WV2C [#63] / WC / near-Fermi-level density of states (DOS, window half-width ≈ 0.2 eV) 0.489 states/eV per atom
NbAlCo [#194] / HSE12 (remark: doubtful: a missing or small moment may come from starting with too little spin, or none) / V/N 13.8 A^3/atom
Sr3Bi2Te6 [#166] / MACE-MPA-0+D3(BJ) (machine-learned potential) / K0 37 GPa
Rb2CaSnTe4 [#121] / PET-OMAD-S+D3(BJ) (machine-learned potential) / V/N 33.2 A^3/atom
PbSnZnSe3 [#107], at 1 gigapascals / r²SCAN (remark: doubtful: the average over energy may be far from the value at the Fermi level itself, and can even change the other way) / near-Fermi-level density of states (DOS, window half-width ≈ 0.2 eV) 0.093 states/eV per atom
L12 TiPd3 [#221] / rMS-RPBEl / V/N 14.7 A^3/atom [experimental value: volume = 13.94 Å³/atom (diffraction)]
HfV2SSe5 [#156] / LDA / net magnetization 0.11 μB per atom
Rb2LiAsF6 [#225], uniaxially strained by -3.6% along [001] / HSE06 / calculated minimum direct band gap 6.269 eV / hole effective mass (harmonic mean over directions) 2.281 m₀ / strain energy Es 1.400 meV atom⁻¹ / σ (uniaxial, tension positive) -0.928 GPa
Y2Co6Al3B [#187], uniaxial [0001] strain of -3%, laterally clamped / HSE06 / near-Fermi-level density of states (DOS, window half-width ≈ 0.4 eV) 0.287 states/eV per atom / maximum spin magnetic moment on a single atom 1.740 μ_B
Ti8Ru [#139], at 12 gigapascals / LDA / near-Fermi-level density of states (DOS, window half-width ≈ 0.2 eV) 1.616 states/eV per atom
As2Te3 [#62] / r2SCAN+rVV10 / hole effective mass (harmonic mean over directions) 0.202 m₀ [experimental value: As2Te3 (monoclinic, P21/c): hole mass = 0.5 m_e (density-of-states)]
PtCu3Al [#44], +3.38% shear deformation between [001] and [100] / r²SCAN / near-Fermi-level density of states (DOS, window half-width ≈ 0.2 eV) 0.295 states/eV per atom / strain energy Es 2.347 meV atom⁻¹ / stress in shear 1.766 GPa
Y6ScInN8 [P2/m] / r²SCAN / cell length a 5.928 Å / lattice parameter b 3.415 Å / c 11.24 Å / calculated density 5.965 g/cc / mean NN distance 2.391 Å / lattice parameter β (conventional cell) 99.86 degrees
Zr2CoPtCu2In2 [#115] / HISS / calculated electronic band gap 0.00 eV
C4HN5 [#14], uniaxially strained by +1% along [100] / rVV10 / hole effective mass (harmonic mean over directions) 5.606 m₀
Ti6NbWFe4 [#139] / PET-OMat-S (machine-learned potential) / V/N 14.3 A^3/atom
scheelite-type BaWO4 [#88], (001) biaxial strain, ε = -1.5% / r²SCAN / cell length a 5.568 Å / c 12.87 Å / calculated density 6.414 g/cc / mean NN distance 1.951 Å / shortest W nearest-neighbour distance 1.792 Å / d_max from W to its first coordination shell 1.792 Å [experimental value: unstrained BaWO4 (tetragonal, I41/a): a = 5.614, c = 12.715 Å, density = 6.35 g/cm³]
Sr2NiReO6 [Fm-3m] / GGA-PBEsol / net magnetization 0.26 μB per atom
vacancy-ordered double perovskite Cs2PtCl6 [Fm-3m], +1.6% uniaxial strain along [110] / WC (remark: doubtful) / hole effective mass (harmonic mean over directions) 3.210 m₀
Ti6CoPt [#139] / r2SCAN+SOC / calculated electronic band gap 0.00 eV
C10H24P2O4 [#12] / r2SCAN+D4 / V/N 9.4 A^3/atom
La5Pb2O12 [#12] / r²SCAN / formation energy -2.73 eV atom⁻¹
Y2Hf2Rh3 [R-3m] / PBEsol+DMFT / calculated electronic band gap 0.00 eV
Ca6Cd2N [#225] / BEEF-vdW (remark: doubtful) / near-Fermi-level density of states (DOS, window half-width ≈ 0.2 eV) 0.812 states/eV per atom
Ta2TiMo5 [#139] / r²SCAN / formation energy -0.15 eV atom⁻¹
HfO2 [Pbcn], +1.5% uniaxial strain along [001] / GLLB-SC / CBM effective mass 1.07 m₀
Ta4VW [#51] / r²SCAN / near-Fermi-level density of states (DOS, window half-width ≈ 0.4 eV) 1.177 states/eV per atom / energy relative to the ordered Pmmm structure -4.224 meV atom⁻¹
Y4AsP2Sb [#10] / r²SCAN / calculated density 5.096 g/cc / mean NN distance 2.882 Å
Cu3RuF7 [#8] / SevenNet-l3i5 (machine-learned potential) / arithmetic mean of the Voigt and Reuss shear moduli 12.69 GPa / E_Hill 30.84 GPa / polycrystalline Poisson's ratio ν (Hill average) 0.215 / speed of sound (longitudinal, polycrystalline) 2.656 km s⁻¹ / speed of sound (shear waves, polycrystal) 1.600 km s⁻¹ / Debye temperature derived from elastic moduli 224.4 K
InSc3N4 [#160], (0001) biaxial strain, ε = +2.4% / r²SCAN / hole effective mass (harmonic mean over directions) 0.667 m₀ / strain energy Es 13.52 meV atom⁻¹ / mean in-plane stress σ∥ (positive = tensile) 6.125 GPa
PuCo2 [#227] / PBEsol+SOC (remark: doubtful) / net magnetization 0.00 μB per atom
CoAg2CuIn2 [P3m1] / SevenNet-0 (machine-learned potential) / lowest zone-center optical phonon frequency (negative if imaginary) 35.02 cm⁻¹